Simulation summary

| Crystal | Space group | System | experiment | Functional | Remark | Result |
|---|---|---|---|---|---|---|
| CuHg<sub>2</sub>BSe<sub>4</sub> | #82 | - | - | MACE-MPA-0+D3(BJ) (machine-learned potential) | - | formation energy from the elements -0.14 eV atom⁻¹ |
| Ti<sub>4</sub>Mn<sub>3</sub>Rh | #123 | - | - | PET-OMat-S (machine-learned potential) | - | formation energy from the elements -0.46 eV atom⁻¹ |
| ordered ZnSnP<sub>0.5</sub>Sb<sub>0.5</sub>Bi | #1 | - | - | PET-OMat-S (machine-learned potential) | - | formation energy from the elements 0.00 eV atom⁻¹ |
| RuPtCuAl3 | Cmmm | 1 + 1 superlattice | - | PET-OMat-S (machine-learned potential) | - | cell volume per atom 13.8 Å³/atom |
| CrRuFeGa | F-43m | - | - | optB86b-vdW | - | net spin moment 0.26 Bohr magnetons per atom |
| GePoS | #11 | - | - | OFR2 | - | density of states within about 0.4 eV of the Fermi energy 0.495 states/eV per atom |
| InAg<sub>3</sub>Sb | #59 | - | - | r2SCAN | - | density of states within about 0.4 eV of the Fermi energy 0.298 states/eV per atom |
| ordered Ba<sub>0.5</sub>Sr<sub>0.5</sub>Cu<sub>3</sub>Si | #11 | m/n superlattice, m = 2, n = 2 | - | HSE06 | - | density of states within about 0.4 eV of the Fermi energy 0.381 states/eV per atom |
| α-Ta2C | P-3m1 | - | a = 3.103, c = 4.938 Å (β, hexagonal), density = 15.1 g/cm³ (298 K) | r2SCAN | - | lattice parameter along the a axis 3.110 Å; lattice constant c 4.943 Å; mass density 15.00 g/cm³; average nearest-neighbor distance ⟨d<sub>NN</sub>⟩ 2.190 Å; average distance from Ta to its 3 nearest neighbors 2.190 Å |
| FeIr<sub>2</sub>Co | #123 | - | - | SevenNet-0 (machine-learned potential) | - | Hill shear modulus 80.76 GPa; polycrystalline Young's modulus (Hill) 221.5 GPa; elastic stiffness c11 356.8 GPa; elastic stiffness c12 264.0 GPa; elastic stiffness c13 250.8 GPa; elastic stiffness c33 346.2 GPa |
| CrB<sub>4</sub> | #58 | - | - | rMGGAC | - | density of states within about 0.4 eV of the Fermi energy 0.116 states/eV per atom |
| Ba4Sr6PdPt | Pmmn | 2 + 2 superlattice | - | r2SCAN | - | mass density 3.740 g/cm³; average nearest-neighbor distance ⟨d<sub>NN</sub>⟩ 3.488 Å; lattice parameter along the a axis 4.503 Å; b-axis lattice constant 6.019 Å; lattice constant c 45.11 Å; average distance from Pd to its 6 nearest neighbors 3.038 Å |
| Cu<sub>6</sub>TiIn | #11 | m/n superlattice, m = 2, n = 2 | - | r2SCAN | - | density of states within about 0.4 eV of the Fermi energy 0.382 states/eV per atom |
| MoCoNi<sub>3</sub> | #8 | - | - | PBEsol+DMFT | - | largest long-lived d-shell local moment in the paramagnetic state 0.422 μ_B; max. instantaneous d moment 1.774 μ_B; ratio of the quasiparticle effective mass to the band mass 1.567 |
| Ba<sub>2</sub>PtCuBi<sub>2</sub> | #187 | - | - | PBEsol | - | density of states within about 0.4 eV of the Fermi energy 0.508 states/eV per atom |
| AgC<sub>2</sub>N<sub>3</sub> | #63 | - | AgC2N3 (Pnma): volume = 14.53 Å³/atom (diffraction) | r2SCAN+D3(BJ) | doubtful: two programs disagree under rev-vdW-DF2 | cell volume per atom 13.5 Å³/atom |